| compound | symmetry | system | method | result | observed |
|---|---|---|---|---|---|
| ordered Sc0.25Ga0.25Al0.5N | Cmmm, no. 65 | at 16 GPa | HSE | calculated E_g 3.46 eV | - |
| Ta2NbRu6Pt3 | C2/m, no. 12 | at 2 GPa | r²SCAN | D(E) averaged from about 0.4 eV below to about 0.4 eV above E_F 0.674 states/eV per atom | - |
| CsIO3 | Pmn21, no. 31 | - | DSH | calculated E_g 5.09 eV | CsIO3 (R3m): band gap = 4.2 eV (powder) |
| La2PdCu | P4/mmm, no. 123 | - | r²SCAN | D_calc 7.595 g/cc; mean nearest-neighbor separation 3.164 Å; lattice parameter a 3.680 Å; unit-cell edge length c 7.229 Å; average La-site bond length (8 nearest neighbors) 3.168 Å | - |
| wurtz-kesterite Cu2ZnSiS4 | - | +1.5% biaxial strain in the (001) plane, other dimensions held | PET-MAD-S 1.6+D3(BJ) (machine-learned potential) | E(ε) − E(0) 4.855 meV per atom; average in-plane stress (tensile positive) 2.826 GPa | - |
| BaNi2Cd | R-3m, no. 166 | on the lattice of BaRh2Cd | GGA-PBEsol | frequency of the lowest Γ-point optical mode (negative values denote imaginary frequencies) 44.12 cm-1 | - |
| YMnPb | P63/mmc, no. 194 | on the lattice of ScMnPb | PBEsol+DMFT | largest screened d-shell local moment in the paramagnetic phase 3.410 μB; largest instantaneous d-shell moment m_inst 3.571 μB | - |
| MgCd4Se5 | R3m | +2.4% biaxial strain in the (0001) plane | r²SCAN | volume 29.1 Å³ per atom | - |